According to LDA, a nanosheet of HfSSe in P3m1, trigonal (2L) has a theoretical band gap of 0.44 eV.
At the r2SCAN+rVV10 level, NaTiO2 in R3m, rhombohedral shows a density of states within about 0.4 eV of the Fermi level of 0.473 states/eV per atom.
At the PBE0@PBE level, the (010) surface of BaGa2As2 in P21/c (10.1 Å film) shows an electron affinity of 2.98 eV.
According to PBE+D3(BJ), ordered In0.5Ga0.5N (11-20) in P3m1, trigonal (6.7 Å slab) has a theoretical band gap of 1.03 eV. In experiments on In0.5Ga0.5N (alloy, wurtzite, P63mc), the band gap is 1.75 eV (film, 295 K, optical absorption).